Within PBEsol, rutile tin(IV) oxide (P4₂/mnm, tetragonal) (under biaxial strain of +1.2% in the (110) plane) is found to have an energy relative to the unstrained cell of 5.400 meV/atom and a mean in-plane stress, positive in tension of 5.751 GPa. Within rVV10, VHf₃N₄ (Imm2, orthorhombic) (remark: doubtful: it includes the strain energy of another functional's geometry) is found to have a formation energy of -1.49 eV per atom. Within PBE, MnNiLa₂S₆ (Fm3̄m, cubic) (7.5 GPa) is found to have a calculated band gap of 0.00 eV. Within PET-OMAD-S (machine-learned potential), Sn₄Ge₇Si (P3m1, trigonal) (applied [0001]–[112̄0] shear of +1.5%) is found to have an energy relative to the unstrained cell of 0.437 meV/atom and a shear stress of 0.349 GPa. Within PBEsol, alpha-cristobalite silicon(IV) oxide (P4₃2₁2, tetragonal) (+1% [110] uniaxial strain) is found to have an energy relative to the unstrained cell of 0.232 meV/atom and a uniaxial stress, positive in tension of 0.561 GPa. Within PBE, GaIn₃PSb₃ (Pmm2, orthorhombic) is found to have a volume of 32.2 Å³ per atom. Within r²SCAN, NaRbH₂O₂ (Pm, monoclinic) (-3% [001] uniaxial strain) is found to have a calculated band gap of 3.19 eV. Within PBEsol, In₂Sc₂YN₅ (R3̄m, rhombohedral) (-1% [11̄00] uniaxial strain) is found to have a hole mass (harmonic mean over directions) of 0.416 m_e, an energy relative to the unstrained cell of 1.243 meV/atom and a uniaxial stress, positive in tension of -3.115 GPa. Within PET-OMat-S (machine-learned potential), TaZr₃C₄ (Pm3̄m, cubic) is found to have a formation energy of -0.86 eV per atom. Within PBE, Ti4MoCN4 (Imm2) (+1.5% uniaxial strain along [010]) is found to have a longest distance from Mo to its first shell of neighbours of 2.182 Å and a mean transverse strain of -0.266 %. Within r²SCAN+rVV10, ReVS2Se2 (P-6m2) is found to have a net magnetic moment of 0.23 μB per atom. HfSiC₂ (P6₃mc, hexagonal) was studied in PBEsol (remark: without LO-TO splitting), where its highest zone-center phonon frequency equals 838 cm⁻¹. Within mBJ, NbTaO₅ (Pm, monoclinic) is found to have a calculated smallest direct gap of 3.553 eV. CdMg2ZnS3Se (Cm) (-1.2% biaxial strain in the (001) plane) was studied in LDA, where its hole mass (harmonic mean over directions) equals 0.443 m_e, its energy relative to the unstrained cell equals 1.302 meV/atom and its mean in-plane stress, positive in tension equals -0.767 GPa. Within HSE06@PBE, Al₃GaN₄ (P4̄3m, cubic) (under biaxial strain of -2% in the (001) plane) is found to have a calculated smallest direct gap of 4.570 eV. Measurements on Al0.75Ga0.25N (alloy, wurtzite, P63mc) find a band gap of 5.25 eV (film, 300 K, deep-UV photoluminescence). hcp hafnium metal (P6₃/mmc, hexagonal) (1.5 GPa) was studied in PBEsol, where its density of states within about 0.2 eV of the Fermi level equals 0.789 states/eV per atom, its mean Fermi velocity equals 3.533 10⁵ m/s, its Drude plasma energy (mean over directions) equals 4.293 eV, its Drude plasma energy (in the basal plane) equals 4.199 eV, its Drude plasma energy (along c) equals 4.475 eV and its resistivity times mean free path, ρλ (mean over directions) equals 13.47 10⁻¹⁶ Ω m².